Calculated properties

| Crystal | Space group | Case | Method | Remark | Result | observed |
|---|---|---|---|---|---|---|
| monoclinic ordered Mg0.2Zn0.8O | Cm | - | DFT-PBE | - | energy of formation -1.68 eV/atom | - |
| tetragonal ZnSn3O4 | P4mm | pressurized to 1.5 GPa | r2SCAN+rVV10 | - | mean electron mass 0.49 m_e | - |
| β-TeO3 | - | biaxially strained by -3% in the (0001) plane | DFT-PBEsol | - | energy relative to the unstrained cell 10.13 meV/atom; mean in-plane stress, positive in tension -4.532 GPa | - |
| trigonal MoSeTe | P-3m1 | - | r2SCAN+D3(BJ) | - | density 7.323 g/cm³; mean distance to the nearest neighbour 2.598 Å; lattice constant a 3.418 Å; lattice constant c 13.56 Å; mean distance from the Mo site to its 6 nearest neighbours 2.625 Å | - |
| rhombohedral Mg2Pt3O8 | R-3m | biaxially strained by +1% in the (10-10) plane | DFT-PBEsol | - | energy relative to the unstrained cell 1.573 meV/atom; mean in-plane stress, positive in tension 2.444 GPa | - |
| monoclinic LiCo3O6 | C2/m | biaxially strained by -1% in the (001) plane | DFT-PBEsol | - | volume 9.6 Å³/atom | - |
| orthorhombic ordered W0.5Mo0.5 | Cmmm | - | MS2 | doubtful: it includes the strain energy of another functional's geometry | energy of formation 0.00 eV/atom | - |
| rhombohedral ordered ZnS0.25Se0.75 | R3m | - | Stillinger-Weber (force field) | without LO-TO splitting | top optical phonon 440 cm-1 | - |
| orthorhombic InGaSeTe | Fmmm | under uniaxial strain of +1.2% in the [100] direction | DFT-PBE | - | mean transverse strain -0.426 % | - |
| ThAu2Al2 | P4/nmm | +1.5% biaxial strain in the (110) plane, other dimensions held | PET-OMat-S (machine-learned potential) | - | lowest optical phonon at the zone centre (negative if imaginary) 51.69 cm⁻¹ | - |
| trigonal GeSiCSn | P3m1 | - | rev-vdW-DF2 | - | energy of formation 0.21 eV/atom | - |
| cubic Ba2BiTaO6 | - | under uniaxial strain of -0.75% in the [001] direction | DFT (LDA) | - | calculated smallest direct gap 2.526 eV | Ba2BiTaO6 (R-3): band gap = 3.2 eV (film, 40 nm, optical absorption) |
| cubic CaHF | F-43m | - | DFT-PBEsol | - | density 2.538 g/cm³; mean distance to the nearest neighbour 2.337 Å; lattice constant a 5.398 Å; mean distance from the Ca site to its 8 nearest neighbours 2.337 Å | - |
| tetragonal Fe5Rh4Co | P4/m | - | DFT-PBE | - | energy of formation -0.06 eV/atom | - |
| trigonal PdWS3Se | P3m1 | pressurized to 1.5 GPa | rev-vdW-DF2 | - | lattice constant a 3.367 Å; lattice constant c 11.25 Å; density 6.999 g/cm³; mean distance to the nearest neighbour 2.427 Å; shortest distance from W to its first shell of neighbours 2.444 Å; longest distance from W to its first shell of neighbours 2.447 Å | - |
| monoclinic ZnMnF5 | C2/c | - | PBE+U | - | volume 13.4 Å³/atom | - |
| cubic Pb2CaMoO6 | Fm-3m | constrained to the Ba2CaMoO6 lattice | GW (G0W0 from PBEsol) | - | calculated band gap 2.14 eV | - |
| rhombohedral Ni3SO6 | R3 | ferromagnetic | DFT-PBE | - | net moment 0.60 μB/atom | - |
| monoclinic ordered Ge0.5Si0.5O2 | C2 | - | optB88-vdW | doubtful | hole mass (harmonic mean over directions) 3.528 m_e | - |
| cubic ordered Si0.5Sn0.5 | Fm-3m | - | r2SCAN+D3(BJ)-ATM | - | calculated band gap 0.00 eV | - |
| tetragonal PbVO3 | P4mm | alternating spin-up and spin-down (110) planes | DFT (LDA) | doubtful: it includes the strain energy of another functional's geometry | energy relative to the ferromagnetic start -16.17 meV per V atom | - |
| rutile GeO2 | P4_2/mnm | biaxially strained by -1% in the (001) plane | DFT-PBE | without LO-TO splitting | top optical phonon 804 cm-1 | unstrained GeO2 (rutile, P42/mnm): highest zone-centre phonon = 870 cm⁻¹ (single crystal, B2g, Raman) |
| orthorhombic La2FeAlO6 | Pmmm | - | vdW-DF-C09 | doubtful: it includes the strain energy of another functional's geometry | energy of formation -3.17 eV/atom | - |
| trigonal ordered In0.25Ga0.75Se | P3m1 | - | GW (G0W0 from PBE) | - | calculated smallest direct gap 1.304 eV | - |